Q: What does PBE give for a freestanding sheet of IrNbS₄ (keeping the TaNbS₄ lattice)?
A: The mean distance to the nearest neighbour is 2.436 Å, the height between the outermost atoms is 3.033 Å and the mean distance from the Ir site to its 6 nearest neighbours is 2.424 Å.

Q: What does PW91 give for SnGeSi₆ (space group No. 111) (under uniaxial strain of +0.75% in the [110] direction)?
A: The energy relative to the unstrained cell is 0.511 meV/atom and the uniaxial stress, positive in tension is 0.986 GPa.

Q: What does vdW-DF give for MnFePd3Ni3 (space group Pmm2)?
A: The net moment is 1.2 μB/atom.

Q: What does PBEsol give for In₆AsPO₈ (space group No. 195) (keeping the Li₆AsPO₈ lattice)?
A: The density of states within about 0.4 eV of the Fermi level is 0.233 states/eV per atom.

Task: estimate the r2SCAN result for sphalerite-type CdTe.
Answer: Poisson's ratio (Hill average) 0.341, longitudinal speed of sound in a polycrystal 3.246 km/s, transverse speed of sound in a polycrystal 1.595 km/s and elastic Debye temperature 162.9 K
As measured, it has a Poisson's ratio of 0.4, a longitudinal speed of sound of 3.08 km/s, a transverse speed of sound of 1.7 km/s (zincblende, 300 K) and a Debye temperature of 160 K (cubic).

Task: estimate the r2SCAN result for NiAl₄O₇ (space group No. 63).
Answer: largest spin moment on one atom 1.720 μB

Task: estimate the r2SCAN+SOC result for ThOs2B2 (space group Fddd) (+1.5% biaxial strain in the (010) plane).
Answer: density of states within about 0.2 eV of the Fermi level 0.289 states/eV per atom

Q: What does PBEsol give for BaSc₂HfO₆ (space group No. 123)?
A: The density is 6.593 g/cm³, the mean distance to the nearest neighbour is 2.127 Å, the lattice constant a is 3.948 Å, the lattice constant c is 8.107 Å and the mean distance from the Sc site to its 6 nearest neighbours is 2.014 Å.

Task: estimate the Stillinger-Weber (force field) result for Cd₄ZnHgTe₆ (space group No. 6) (under uniaxial strain of +0.75% in the [010] direction).
Answer: volume 33 Å³/atom

Task: estimate the LAK result for Sc₂BN₃ (space group No. 156).
Answer: mean electron mass 0.26 m_e

Task: estimate the r2SCAN result for TiPtP₂Cl₂ (space group No. 10) (keeping the ZrPtP₂Cl₂ lattice).
Answer: mean distance to the nearest neighbour 2.326 Å and mean distance from the Ti site to its 6 nearest neighbours 2.593 Å

Q: What does PBE give for α-SnSe (space group Pnma) (remark: doubtful: it includes the strain energy of another functional's geometry)?
A: The energy of formation is -0.4 eV/atom.
When it is measured, the formation enthalpy is -92 kJ/mol (298 K).

Q: What does AM05 give for wurtzite AlN (space group No. 186) ((0001) biaxial strain, ε = +1.5%)?
A: The volume is 11 Å³/atom.
When unstrained AlN (P63mc) is measured, the volume is 10.43 Å³/atom (diffraction).

Q: What does r2SCAN give for MgO (space group Fm-3m) (at 6 GPa)?
A: The melting point is 3938 K.
As measured, MgO (periclase, Fm-3m) at ambient pressure has a melting point of 2800 °C (approximate value).

Q: What does PBE+D3 give for AlB₃N₄ (space group No. 44) (remark: doubtful)?
A: The hole mass (harmonic mean over directions) is 1.145 m_e.

Task: estimate the PBE result for SiGe₇ (space group No. 25) (ε_biax = +2% in the (100) plane, all other strains zero).
Answer: energy relative to the unstrained cell 8.385 meV/atom and mean in-plane stress, positive in tension 2.750 GPa

Q: What does WC give for NbTeF₂ (space group No. 123)?
A: The lowest optical phonon at the zone centre (negative if imaginary) is 71.15 cm⁻¹.

Task: estimate the SevenNet-l3i5 (machine-learned potential) result for LaZn₃Si₂ (space group No. 191).
Answer: volume 18 Å³/atom

Task: estimate the PBE+D3(BJ) result for InAlO₃ (space group No. 160).
Answer: mean electron mass 0.26 m_e

Task: estimate the PBEsol result for HfZrC₂ (space group No. 123).
Answer: density 9.768 g/cm³, mean distance to the nearest neighbour 2.320 Å, lattice constant a 3.280 Å, lattice constant c 4.640 Å and mean distance from the Zr site to its 6 nearest neighbours 2.320 Å

Task: estimate the PBE result for tetragonal CrB (space group I41/amd) (-1.5% uniaxial strain along [100]).
Answer: density of states within about 0.2 eV of the Fermi level 0.507 states/eV per atom

Task: estimate the PET-OMat-S (machine-learned potential) result for Na₂TaNbO₆ (space group No. 146) (remark: without LO-TO splitting).
Answer: top optical phonon 762 cm-1

Task: estimate the PBEsol result for ScGa₅Al₂O₁₂ (space group No. 146).
Answer: volume 10 Å³/atom

Task: estimate the PBE+U result for TiVO₄ (space group No. 65) ((100) biaxial strain, ε = -0.8%).
Answer: density of states within about 0.2 eV of the Fermi level 0.377 states/eV per atom, spin polarisation near the Fermi level 100 % and largest spin moment on one atom 1.062 μB